Simulation summary

Formula; Space group; System; Theory; Remark; Mean atomic volume [Å³ per atom]; lab value
Nb5RuSiGe; Pmm2, No. 25; superlattice with 1/1 periodicity; MACE-MPA-0 (machine-learned potential); -; 16.3; -
SrZnPF; P4/nmm, No. 129; -; PET-MAD-S 1.6+D3(BJ) (machine-learned potential); -; 17.8; volume = 18.31 Å³/atom (diffraction)
Mo6RhGa; Pm-3; -; PBEsol; -; 14.9; -
Nb4Se3S3; Pm, No. 6; superlattice with 1/1 periodicity; r2SCAN; -; 19.5; -
CoRuNiAl; P4/nmm, No. 129; superlattice with 1/1 periodicity; PBEsol; -; 11.8; -
NbCo4Cu; F-43m, No. 216; -; PBEsol; -; 11.5; -
Sc3InSe3S3; R3, No. 146; superlattice with 2/2 periodicity; PBEsol; -; 22.5; -
BaCaSi4; P6/mmm, No. 191; superlattice with 1/1 periodicity; optPBE-vdW; -; 23.2; -
K4Sn2Ge2As2SbP; Pm, No. 6; superlattice with 2/2 periodicity; PBEsol; -; 29.5; -
BaEuZn4Si3Ge; Amm2; 1 + 1 superlattice; HSE06; -; 20.1; -
LaTeO; Cmce, No. 64; -; PBEsol; -; 22.9; -
Ba2CPNI2; Cm, No. 8; -; PBEsol; -; 32.9; -
FePdNi4; P-3m1, No. 164; superlattice with 1/1 periodicity; PBEsol; -; 11.4; -
HfMn2As2; I4/mmm, No. 139; -; r2SCAN; -; 14.7; -
NbPt3; I4/mmm; -; MACE-MPA-0 (machine-learned potential); -; 16.0; NbPt3 (P21/m): volume = 15.35 Å³/atom (diffraction)
Co4PdPtNi6; P3m1; 1 + 1 superlattice; EAM (force field); -; 11.7; -
CaCuAuSn2; P2/m, No. 10; superlattice with 1/1 periodicity; r2SCAN; -; 22.9; -
ZrSnO4; Pmmn, No. 59; superlattice with 2/2 periodicity; BEEF-vdW; -; 11.9; -
Ni3Au; C2/m, No. 12; -; EAM (force field); -; 12.5; -
NbSeS; C2/m, No. 12; -; r2SCAN+D3(BJ); -; 20.6; -
TlF; Cmcm, No. 63; -; r2SCAN+rVV10; -; 21.7; TlF (Pma2): volume = 20.52 Å³/atom (diffraction)
GeSeS; P-4m2, No. 115; superlattice with 2/2 periodicity; LDA; -; 22.2; -
BaPt2BiSb; P21/m; -; r2SCAN; -; 25.3; -
rhombohedral perovskite CsGeI3; -; -; PBEsol; doubtful: the k-mesh, or the interpolation on it, may be too coarse; 41.5; volume = 42.79 Å³/atom (293 K, diffraction)
Cr2C; I4/mcm, No. 140; -; r2SCAN+rVV10; -; 8.8; -
hcp Au; -; -; HSE06; -; 17.6; volume = 17.77 Å³/atom (diffraction)
VCr2; Fd-3m, No. 227; -; LDA; -; 11.8; -
Fe2CoNi2Ir7; Cmm2, No. 35; superlattice with 2/2 periodicity; MACE-MPA-0 (machine-learned potential); -; 13.3; -
Sr3Pb3N2Bi2; P-6m2, No. 187; superlattice with 1/1 periodicity; r2SCAN+rVV10; -; 27.4; -
FeN2; Pnnm, No. 58; -; HSE06; -; 7.4; -
MnCoFe6Pd2Ni2; Pm, No. 6; superlattice with 1/1 periodicity; PBEsol; doubtful; 11.6; -
CaRhSiN; P4/nmm, No. 129; -; PET-OMat-S (machine-learned potential); -; 16.0; -